full-Heusler LiPd2Ge, [001] axis strained by -3%, remaining dimensions unchanged / PBE / density of states within about 0.2 eV of the Fermi level 0.461 states/eV per atom / mean Fermi velocity 6.875 10⁵ m/s / energy relative to the unstrained cell 5.387 meV/atom / uniaxial stress, positive in tension -4.116 GPa
fluorite-type LaH2 (space group Fm-3m), +1% equibiaxial strain in (001), other strain components zero / LDA / density of states within about 0.2 eV of the Fermi level 0.328 states/eV per atom / mean Fermi velocity 4.946 10⁵ m/s
YNi2B2C (space group I4/mmm) / r2SCAN / density of states within about 0.2 eV of the Fermi level 0.483 states/eV per atom / Drude plasma energy (mean over directions) 4.755 eV / Drude plasma energy (in the basal plane) 4.924 eV / Drude plasma energy (along c) 4.397 eV / resistivity times mean free path, ρλ (mean over directions) 9.511 10⁻¹⁶ Ω m² / resistivity times mean free path, ρλ (in the basal plane) 8.805 10⁻¹⁶ Ω m² [expt.: plasma energy 4.25 eV (by reflectance and electron energy loss), plasma energy 4.25 eV (reflectance and EELS)]
YB6 (space group Pm-3m), at 5 GPa / PBEsol / density of states within about 0.2 eV of the Fermi level 0.118 states/eV per atom